Computed values

We ran hybrid DFT (HSE06) on Sr2Pt(OH)2S2 (C2/m) and found that its net magnetic moment μ is 0.00 μB/atom. When a neutral S monovacancy in rhombohedral Ga2Sr3As2S2 (R-3m) is calculated with DFT (r2SCAN), the total magnetic moment change ΔM upon vacancy formation is 0.00 Bohr magnetons. We ran r²SCAN+U on a neutral O monovacancy in 2H-barium nickelate (O-rich growth conditions) and found that its ΔE_f is 1.64 eV. When tetragonal ZnAl2Te4 (zinc aluminum telluride) (P-42_1m) is calculated with derived from HSE06, and from the study of doping limits (r²SCAN, against HSE06's band edges), the energy span from the hole-doping limit to the electron-doping limit is 0.90 eV. We ran r²SCAN+rVV10 on the (101) surface of Ba2SrBeO4 (C2/c) (remark: about 1.2 eV less on a face of like energy) and found that its depth of the valence band maximum below the vacuum level in semilocal DFT is 3.51 eV and its semilocal EA is 0.22 eV. When the tetragonal AlCuLu2(212) surface (P4/mmm) is calculated with DFT (r2SCAN), the work function φ is 3.35 eV. When rhombohedral InHoTl2S4 (R-3m) is calculated with r²SCAN+rVV10, the modulus of rigidity (G) is 28 GPa and the Young's modulus of elasticity is 73 GPa. We ran DFT (r2SCAN) on CdAl2SnAs4 (I-4) and found that its ρ is 4.79 g/cm^3, its decomposition energy ΔE_d (compound minus competing phases) is 15 meV atom⁻¹ and its E_coh is 3.27 eV/atom. We ran DFT (r2SCAN) on triclinic Ru2Cr2La3SrO12 (P1) and found that its ρ is 6.90 g/cm^3, its decomposition energy ΔE_d (compound minus competing phases) is 25 meV atom⁻¹, its E_coh is 6.05 eV/atom and its density of states at the Fermi level is 0.32 per eV per atom. We ran DFT (r2SCAN) on rhombohedral La6KO9 (R-3m) and found that its net magnetic moment μ is 0.00 μB/atom. When orthorhombic CaLiAs (Pnma) is calculated with r²SCAN+rVV10, the modulus of rigidity (G) is 38 GPa and the Young's modulus of elasticity is 90 GPa. When tetragonal Be3Cd4MgTe8 (P-4) is calculated with r²SCAN+rVV10, the bulk elastic modulus is 48 GPa. We ran r²SCAN+D4 on BiPtTe (P21/m) and found that its net magnetic moment μ is 0.00 μB/atom. When Ca2LaGa3ZrSi2O14 (C2) is calculated with hybrid DFT (HSE06), the calculated band gap E_g is 5.91 eV. We ran DFT (r2SCAN) on tetragonal Al2Ru2NdCaB (I4mm) (remark: 4f moments left out) and found that its net magnetic moment μ is 0.00 μB/atom. We ran DFT (r2SCAN) on orthorhombic RhRuFe6 (Pmma) (remark: the magnetic order is undecided) and found that its max. atomic moment is 3.02 Bohr magnetons, its net magnetization is 2.05 T, its magnitude of the spin polarisation of the Fermi-level density of states is 38 % and its E(lowest non-FM order) − E(FM) is 3 meV per magnetic atom. We ran DFT (r2SCAN) on rhombohedral Ga2Co5As2 (R-3m) and found that its ρ is 7.38 g/cm^3, its decomposition energy ΔE_d (compound minus competing phases) is 193 meV atom⁻¹, its E_coh is 3.90 eV/atom and its density of states at the Fermi level is 0.67 per eV per atom. When orthorhombic VTi2N3 (Immm) is calculated with DFT (r2SCAN), the ρ is 5.59 g/cm^3, the decomposition energy ΔE_d (compound minus competing phases) is 22 meV atom⁻¹, the E_coh is 6.46 eV/atom and the density of states at the Fermi level is 0.48 per eV per atom. When the monoclinic Cd2Tl6Br3Cl7(10-3) surface (Pm) is calculated with r²SCAN+rVV10, the γ_surf is 0.26 J m-2. When rhombohedral Co3ZrB2 (R-3m) is calculated with DFT (r2SCAN), the volume is 10.0 Å3/atom. Experiment gives Co3ZrB2 (P6/mmm) a volume of 10.39 Å³/atom (diffraction). When Be18Hf18TiTe18 (Pmm2) is calculated with r²SCAN+rVV10, the bulk elastic modulus is 57 GPa. We ran r²SCAN+rVV10 on tetragonal Cu2Bi2Pb2O4TeSe (P4/nmm) and found that its bulk elastic modulus is 51 GPa. When rhombohedral Nb3Bi2BaCsO12 (R32) is calculated with DFT (PBEsol), the volume is 18.1 Å3/atom. We ran DFT (r2SCAN) on LiYF4 (I-43d) and found that its net magnetic moment μ is 0.00 μB/atom. When the tetragonal Ga5ReTi2(201) surface (P4/mmm) is calculated with DFT (r2SCAN), the work function φ is 4.47 eV. We ran DFT (r2SCAN) on tetragonal Al15YN16 (P-42m) and found that its ΔH_f is -1.55 eV/atom. We ran DFT (r2SCAN) on hexagonal Ru3Ni16CoLa4 (P-6) (remark: the magnetic order is undecided) and found that its max. atomic moment is 1.95 Bohr magnetons, its net magnetization is 0.38 T, its magnitude of the spin polarisation of the Fermi-level density of states is 36 % and its E(lowest non-FM order) − E(FM) is 2 meV per magnetic atom. We ran DFT (r2SCAN) on the tetragonal Mo2GaBi3O12(001) surface (P-4) and found that its valence band maximum below the vacuum level is 7.28 eV. When monoclinic Zn24S23 (Pm) (NSP calculation) is calculated with DFT (r2SCAN), the ρ is 4.17 g/cm^3 and the E_coh is 3.13 eV/atom. We ran DFT (r2SCAN) on cubic TaZr6ScC8 (Fm-3m) and found that its ΔH_f is -0.95 eV/atom. We ran DFT (r2SCAN) on BPH (P63mc) and found that its ρ is 2.01 g/cm^3, its decomposition energy ΔE_d (compound minus competing phases) is 32 meV atom⁻¹ and its E_coh is 4.27 eV/atom. We ran DFT (r2SCAN) on rock salt manganese mononitride (Fm-3m) and found that its ρ is 6.23 g/cm^3, its decomposition energy ΔE_d (compound minus competing phases) is -97 meV atom⁻¹, its E_coh is 4.60 eV/atom and its density of states at the Fermi level is 0.30 per eV per atom.